Calculated properties

Crystal  Symmetry  System  measured  Method  Remark  Result
AlGaNbTi  Pmmm  biaxial ε∥ = -2%, (100) plane  -  PET-OMat-S (machine-learned potential)  without LO-TO splitting  highest-frequency Γ mode without LO–TO splitting 325 cm^-1
ordered AuBr0.5I0.5  P-421m  uniaxially strained by -1% along [110]  -  PET-MAD-S 1.6+D3(BJ) (machine-learned potential)  without LO-TO splitting  highest-frequency Γ mode without LO–TO splitting 229 cm^-1
Pb3SSe2  P-3m1  -  -  HSE  doubtful  conduction-band effective mass 0.15 m₀
B1 InN  -  [110]–[001] shear strain: +2.25%  InN (F-43m): highest zone-centre phonon = 457 cm⁻¹ (film, Raman scattering)  GFN1-xTB (tight binding)  without LO-TO splitting  highest-frequency Γ mode without LO–TO splitting 257 cm^-1
YLaK2Te4  P2/m  -  -  LDA  -  E_f -1.4 eV atom⁻¹
MoW2VSi8  P4/mmm  -  -  PET-OMat-S (machine-learned potential)  without LO-TO splitting  highest-frequency Γ mode without LO–TO splitting 421 cm^-1
Al3VZr2  R-3m  +2.4% [0001] uniaxial strain, lateral dimensions fixed  -  HSE  without LO-TO splitting  highest-frequency Γ mode without LO–TO splitting 447 cm^-1
H2InI2Br3  P1  -  -  MACE-MPA-0+D3(BJ) (machine-learned potential)  -  incompressibility 6 GPa
Al3P2As  Imm2  at 2 gigapascals  -  GGA-PBEsol  -  lowest ω_opt(Γ) (< 0 if imaginary) 102.2 cm^-1; Tr(κL)/3 at 300 K 40.99 W/m-K; isotropic average of the lattice thermal conductivity tensor at 300 K in the absence of isotopic disorder 40.99 W/m-K
Al2InP2Sb  Imm2  keeping the InAl2P2As lattice  -  MN15-L  -  calculated energy gap 0.2 eV
La3Cs3TeS5  Cm  -  -  GGA-PBEsol  -  relative permittivity εr (electronic contribution, averaged over directions) 5.252; mean long-wavelength refractive index 2.292
Li2CdPbBr6  R3  -  -  r²SCAN  -  ρ 4.814 g/cc; ⟨dNN⟩ 2.734 Å; unit cell dimension a 7.079 Å; unit cell dimension c 19.39 Å; avg. NN distance at the Pb site (6 neighbors) 3.031 Å
SnSi5  I-4m2  -  -  PET-OMAD-S (machine-learned potential)  -  G_Hill 37.81 GPa; modulus of elasticity (Hill average) 97.36 GPa; elastic modulus C11 135.9 GPa; elastic modulus C12 38.06 GPa; elastic modulus C13 57.11 GPa; elastic modulus C33 111.2 GPa
KRhSe2  R3m  -  -  GGA-PBEsol  -  calculated smallest direct gap 0.897 eV
NbRb2CsSe3Te  Cm  +3% [010] uniaxial strain, lateral dimensions fixed  -  HSE  without LO-TO splitting  highest-frequency Γ mode without LO–TO splitting 322 cm^-1
MgHf4Zn  P4/mmm  -  -  r²SCAN  -  volume per atom 21 Å3/atom
Al2Fe2Re3Cr  Fmmm  -  -  HSE  -  electronic DOS in a window of about ±0.4 eV centered on the Fermi energy 0.300 states/eV per atom; G_Hill 158.5 GPa; modulus of elasticity (Hill average) 398.9 GPa; highest zone-center phonon frequency of the computed cell 431.2 cm^-1; VRH Poisson's ratio 0.258; longitudinal wave velocity of the polycrystalline aggregate 6.230 km/s
ordered Si0.5Ge0.5  P3m1  -  -  r²SCAN  -  lowest ω_opt(Γ) (< 0 if imaginary) 67.51 cm^-1
InTiHfN  P-3m1  -  -  HSE  -  electronic DOS in a window of about ±0.2 eV centered on the Fermi energy 0.318 states/eV per atom
Se2Te  C2  -  -  HSE06+D3  without LO-TO splitting  highest-frequency Γ mode without LO–TO splitting 239 cm^-1
Si4C3Ge  I-42m  at 5 gigapascals  -  r²SCAN  -  lowest ω_opt(Γ) (< 0 if imaginary) 225.5 cm^-1
Ga2InBAs4  Cm  -  -  r2SCAN+D3(BJ)-ATM+SOC  doubtful: the gap is so narrow that the bands may be inverted  hole effective mass (harmonic mean over directions) 0.080 m₀
CuNiRu2  R-3m  -  -  LDA  -  electronic DOS in a window of about ±0.2 eV centered on the Fermi energy 1.263 states/eV per atom; mean Fermi velocity ⟨vF⟩ 3.213 10⁵ m/s
Bi6Ca4O13  Amm2  -  -  MS-PBEl  doubtful: it includes the strain energy of another functional's geometry  E_f -1.7 eV atom⁻¹